Simulation summary

GW (G₀W₀@PBE) predicts that zinc-blende GeC in #216 (biaxial ε∥ = -1%, (001) plane) has a calculated smallest valence-to-conduction band gap at the same k-point of 4.281 eV.
HSEsol gives cinnabar-type HgSe in P3221 a calculated smallest valence-to-conduction band gap at the same k-point of 1.232 eV. In the lab, HgSe (F-43m) shows a band gap of 0.0 eV (zero-gap material).
r²SCAN+rVV10 gives Lu4ScGaAl2O12 in #146 (under uniaxial strain of +2.4% in the [1-100] direction) a calculated smallest valence-to-conduction band gap at the same k-point of 4.235 eV.
LDA predicts that Ti2N2O in #36 (under uniaxial strain of +1.5% in the [100] direction) has a calculated smallest valence-to-conduction band gap at the same k-point of 2.173 eV.
HSE06@PBE gives monoclinic ZrO2 in #14 a calculated smallest valence-to-conduction band gap at the same k-point of 5.591 eV. Experimentally, ZrO2 (P21/c) has a smallest direct gap of 5.3 eV (monoclinic, electron energy loss spectroscopy).
HSE gives InScAl2O6 in #14 a calculated smallest valence-to-conduction band gap at the same k-point of 3.474 eV.
GW (G₀W₀@PBEsol) gives Hf2GeO6 in #71 a calculated smallest valence-to-conduction band gap at the same k-point of 2.187 eV.
GGA-PBEsol predicts that a sheet of Sr3SO6 has a calculated smallest valence-to-conduction band gap at the same k-point of 2.648 eV.
LDA predicts that PdAs2 in #15 has a calculated smallest valence-to-conduction band gap at the same k-point of 0.494 eV.
HSE06@PBE gives Mg6S3SeTe2 in #25 a calculated smallest valence-to-conduction band gap at the same k-point of 2.897 eV.
HSE gives InAlAsSb in #25 (biaxial ε∥ = +1%, (001) plane) a calculated smallest valence-to-conduction band gap at the same k-point of 0.584 eV.
r²SCAN+rVV10 predicts that In2AlAsSb2 in P3m1 (+3% biaxial strain in the (0001) plane) has a calculated smallest valence-to-conduction band gap at the same k-point of 0.157 eV.